Simulation summary

| formula | symmetry | case | theory | remark | highest optical phonon frequency at Γ [1/cm] | measured |
|---|---|---|---|---|---|---|
| CuSrSb | P6_3/mmc, #194 | - | DFT (r2SCAN) | without LO-TO splitting | 183 | - |
| ScSi2NbO8 | I-4m2, #119 | - | MACE-MPA-0 (machine-learned potential) | without LO-TO splitting | 977 | - |
| Heusler AlFe2V | - | - | DFT (r2SCAN) | without LO-TO splitting | 394 | - |
| zinc-blende GaAs | F-43m | -1.6% biaxial strain in the (001) plane | PET-OMat-S (machine-learned potential) | without LO-TO splitting | 259 | unstrained GaAs (F-43m): highest zone-centre phonon 267.5 cm⁻¹ (zone-centre TO phonon) |
| Sn2LiAg3H4 | C2 | - | PET-OMat-S (machine-learned potential) | without LO-TO splitting | 1449 | - |
| Ru3Sr2BaO9 | P4/mmm, #123 | - | MACE-MPA-0 (machine-learned potential) | without LO-TO splitting | 610 | - |
| TeO2 | P4_2/mnm, #136 | - | DFT (r2SCAN) | without LO-TO splitting | 534 | TeO2 (alpha-TeO2 tetragonal, P41212): highest zone-centre phonon 784 cm⁻¹ (single crystal, polarized Raman) |
| Pt3Cu2Hg3 | P4mm | - | PET-MAD-S 1.6 (machine-learned potential) | without LO-TO splitting | 169 | - |
| tetragonal TiSrO3 | I4/mcm, #140 | [001] axis strained uniaxially by -1% | rigid-ion Morse (force field) | doubtful: the result may have an error that comes from the set-up or the analysis; without LO-TO splitting | 703 | unstrained TiSrO3 (cubic perovskite, Pm-3m): highest zone-centre phonon 544 cm⁻¹ (single crystal, 300 K, infrared ellipsometry) |
| ordered Ge0.75Si0.25 | P-6m2, #187 | [0001] axis strained uniaxially by +1.5% | DFT (PBEsol) | without LO-TO splitting | 390 | - |
| CdI2-type HfSe2 | - | - | rev-vdW-DF2 | without LO-TO splitting | 215 | - |
| HgNaP | P4/nmm, #129 | - | MACE-MPA-0 (machine-learned potential) | without LO-TO splitting | 238 | - |
| romarchite (SnO) | - | +1.2% (001) biaxial strain | PBE+D3(BJ) | without LO-TO splitting | 430 | - |
| tetragonal perovskite NbKO3 | - | - | PBE+D3(BJ) | without LO-TO splitting | 605 | NbKO3 (orthorhombic perovskite, Amm2): highest zone-centre phonon 602 cm⁻¹ (ceramic, 300 K, Raman scattering) |
| Al3NiPtIr | P4mm, #99 | - | PET-OMat-S (machine-learned potential) | without LO-TO splitting | 378 | - |
| ZrSi5C6 | P3m1, #156 | - | PET-OMat-S (machine-learned potential) | without LO-TO splitting | 876 | - |
| BaCl2 | Pnma, #62 | -0.75% (100) biaxial strain | DFT (PBEsol) | without LO-TO splitting | 208 | - |
| Ru2LaNaO6 | P4/mmm, #123 | - | MACE-MPA-0 (machine-learned potential) | without LO-TO splitting | 723 | - |
| C | Cmcm | - | GFN1-xTB (tight binding) | without LO-TO splitting | 1379 | C (diamond, Fd-3m): highest zone-centre phonon 1332 cm⁻¹ (single crystal, T2g, Raman) |
| CuO | P4_2/mmc, #131 | +0.75% (001) biaxial strain | PET-OMAD-S (machine-learned potential) | without LO-TO splitting | 531 | unstrained CuO (monoclinic tenorite, C2/c): highest zone-centre phonon 633.5 cm⁻¹ (powder, in situ Raman) |
| beta-Sn3N4 | P63/m | +1% biaxial strain in the (0001) plane | DFT (PBEsol) | without LO-TO splitting | 744 | - |
| CaZnO2 | P-6m2 | - | DFT (PBE) | without LO-TO splitting | 497 | - |
| ordered HfSn0.5Si0.5O4 | Cmm2, #35 | - | MACE-MPA-0 (machine-learned potential) | without LO-TO splitting | 791 | - |
| BiAgO2 | P4mm, #99 | - | MACE-MPA-0 (machine-learned potential) | doubtful: it relaxed to a cell whose proportions differ from the given one's by over 8%; without LO-TO splitting | 374 | - |